First-principles data

Q: What does rev-vdW-DF2 give for F$_{6}$RhY (#148) (remark: doubtful: it relaxed to a cell whose proportions differ from the given one's by over 8%)?
A: The electron effective mass m* is 2.01 mₑ.

Q: What does PET-MAD-S 1.6 (machine-learned potential) give for Ti$_{3}$W$_{5}$ (#115)?
A: The elastic modulus C$_{44}$ is 72.81 GPa, the Poisson's ratio (Hill) is 0.303, the longitudinal wave velocity of the polycrystalline aggregate is 4.908 km/s, the shear sound speed (polycrystalline) is 2.610 km/s and the Debye temperature from elastic constants is 343.2 K.

Q: What does HSE give for Rh$_{2}$RuZn (#123) (remark: doubtful: it includes the strain energy of another functional's geometry)?
A: The ΔH$_{f}$ is -0.21 eV atom⁻¹.

Task: estimate the r²SCAN result for Pb$_{3}$S$_{4}$Sr (#166) (+1% uniaxial strain along [1-100]).
Answer: average transverse strain -0.299 %

Task: estimate the DFT-LDA result for Ag$_{2}$AuCl$_{6}$Cs$_{3}$ (#12).
Answer: mean atomic volume 43.2 Å³/atom

Task: estimate the Buckingham (force field) result for columbite titanium dioxide (-1.5% biaxial strain in the (001) plane).
Answer: mean atomic volume 9.8 Å³/atom
In experiments on unstrained TiO2 (P42/mnm), the volume is 10.38 Å³/atom (diffraction).

Q: What does v2-sregTM give for CdInO$_{4}$Sc (#74)?
A: The harmonic average of the effective mass of holes over crystal directions is 2.375 mₑ.

Task: estimate the HISS result for Cl$_{6}$CsSrTl (#149).
Answer: calculated E$_{g}$ 4.34 eV

Task: estimate the HSE result for IrNbRu (#194).
Answer: ΔH$_{f}$ -0.50 eV atom⁻¹

Q: What does TM give for AlAuZn$_{2}$ (#119)?
A: The ΔH$_{f}$ is -0.09 eV atom⁻¹.

Q: What does PBEsol+D3 give for BeS$_{2}$Te$_{2}$Zn$_{3}$ (#5)?
A: The electron effective mass m* is 0.15 mₑ.

Q: What does HSE give for HfRh (#221)?
A: The calculated E$_{g}$ is 0.00 eV.
As measured, HfRh (phase not stated) has a band gap of 0 eV (a metal, no gap).

Q: What does r²SCAN give for BeSe$_{4}$Zn$_{3}$ (#121)?
A: The mean atomic volume is 21.2 Å³/atom.

Task: estimate the r²SCAN result for F$_{5}$NaORb$_{2}$Zr (#107).
Answer: lowest optical phonon frequency at Γ (imaginary shown as negative) 36.67 cm^-1, ⟨ε$_{∞}$⟩ 2.241, long-wavelength refractive index n$_{∞}$ averaged over polarisation directions 1.497 and Δn (n$_{e}$ − n$_{o}$) 0.044

Q: What does HSE give for Al$_{3}$C$_{2}$GaO$_{2}$ (#42)?
A: The ΔH$_{f}$ is -1.17 eV atom⁻¹.

Task: estimate the r²SCAN result for Na2ZrF6 (P-31m).
Answer: a 5.459 angstrom, unit-cell parameter c 4.815 angstrom, theoretical density 3.357 g/cm³, mean nearest-neighbour distance 2.079 angstrom and average distance d$_{avg}$ from Na to the 6 nearest atoms 2.277 angstrom